Q: What does PBEsol give for Sr₂TiSnO₆ (space group I4/m) (-4.5% biaxial strain in the (100) plane)?
A: The volume per atom is 11.8 Å3/atom.

Q: What does SevenNet-0 (machine-learned potential) give for LuScO₃ (space group P2/m)?
A: The volume per atom is 12.0 Å3/atom.

Task: estimate the PBEsol result for Ti₂ZrCN₂ (space group I4/mmm).
Answer: volume per atom 10.5 Å3/atom

Task: estimate the rev-vdW-DF2 result for Pb2SSe (space group R-3m).
Answer: volume per atom 27.9 Å3/atom

Q: What does GFN1-xTB (tight binding) give for WS₃ (space group Pm-3m) (+1.5% biaxial strain in the (001) plane)?
A: The volume per atom is 26.1 Å3/atom.

When Ag (Fm-3m) is measured, the volume is 16.87 Å³/atom (diffraction).
Task: estimate the AM05 result for bcc Ag.
Answer: volume per atom 16.8 Å3/atom

Q: What does PBE give for Ti₃V₂Si₃ (space group P6₃/mcm) (-1.5% biaxial strain in the (10-10) plane)?
A: The volume per atom is 14.1 Å3/atom.

Task: estimate the PBE+U result for AgCdCrF6 (space group P-31c).
Answer: volume per atom 14.5 Å3/atom

When SiC (24-layer polytype, R3m) is measured, the volume is 10.37 Å³/atom (diffraction).
Q: What does PBEsol give for 4H-SiC (space group P6₃mc)?
A: The volume per atom is 10.4 Å3/atom.

Task: estimate the vdW-DF-cx result for BiInO₂Se (space group I4mm).
Answer: volume per atom 17.8 Å3/atom

Task: estimate the PBE result for YSc₂AlN₄ (space group R3m).
Answer: volume per atom 11.5 Å3/atom

Task: estimate the PBE result for RuH₃ (space group R-3c) (at 4 GPa).
Answer: volume per atom 6.2 Å3/atom

Task: estimate the PBE result for Nb₆Cr₄Fe₇C₅ (space group C2/m).
Answer: volume per atom 11.5 Å3/atom

In experiments on unstrained SnPSe3 (P21/c), the volume is 25.25 Å³/atom (diffraction).
Task: estimate the PBE result for SnPSe₃ (space group P2₁/c) (-1% uniaxial strain along [100]).
Answer: volume per atom 27.1 Å3/atom

Q: What does PBEsol give for MnRuPtNi9 (space group P4mm)?
A: The volume per atom is 11.2 Å3/atom.

Q: What does r2SCAN give for Co3Pt2Ni2 (space group I4/mmm)?
A: The volume per atom is 12.2 Å3/atom.

Task: estimate the vdW-DF result for SnGeSi₂N₄ (space group I-4).
Answer: volume per atom 13.6 Å3/atom

Task: estimate the PBE result for ScInAl₂O₆ (space group R3).
Answer: volume per atom 10.6 Å3/atom

Measurements on Ti (Im-3m) at ambient pressure find a volume of 17.68 Å³/atom (298 K, diffraction).
Q: What does PBEsol give for beta-Ti (at 2 GPa)?
A: The volume per atom is 16.2 Å3/atom.

Task: estimate the PBE result for CrWN₂ (space group Pmm2).
Answer: volume per atom 9.4 Å3/atom

Task: estimate the PBE result for PbSi₃C₂Ge₂ (space group Pm) (+2% uniaxial strain along [001]).
Answer: volume per atom 17.7 Å3/atom

Q: What does GFN1-xTB (tight binding) give for Ga₃AlO₆ (space group Cm) (-1.6% uniaxial strain along [010])?
A: The volume per atom is 11.0 Å3/atom.

Task: estimate the PET-OMAD-S (machine-learned potential) result for Ru₂Rh (space group Cmcm) (-1% biaxial strain in the (100) plane).
Answer: volume per atom 13.2 Å3/atom

Q: What does PW91 give for SnGe (space group P63mc) (+1.2% uniaxial strain along [0001])?
A: The volume per atom is 30.0 Å3/atom.